Computed values

Ag16Cd7RuSi8Te8Se24 in #8
functional: r²SCAN+rVV10
D_calc: 5.67 g/cm3
decomposition energy (negative if stable): 100 meV atom⁻¹
atomisation energy per atom: 3.27 eV atom⁻¹
DOS(EF): 0.00 per eV per atom

Zr8Rh4PdCu3Sn8 in #81
functional: r2SCAN
decomposition energy (negative if stable): -25 meV atom⁻¹
DOS(EF): 0.34 per eV per atom

Nb2WRe5N12 in #38
functional: r2SCAN
modulus of rigidity: 136 GPa
Young's modulus E: 345 GPa

ThTaN3 in Pmn21
functional: PBEsol
calculated smallest direct gap: 0.79 eV

Hf2AgB3 in #63
functional: r2SCAN
cell volume per atom: 11.9 A^3/atom

Ni8PdPt3Ir4O32 in #3
functional: r2SCAN
ΔHf: -0.80 eV atom⁻¹

Zn4TiW3O12 in Cm
functional: DD-RSH-CAM with spin-orbit coupling
calculated band gap Eg: 3.00 eV

hexagonal InGaO3
functional: r2SCAN
cell volume per atom: 11.5 A^3/atom
observed: volume = 11.42 Å³/atom (diffraction)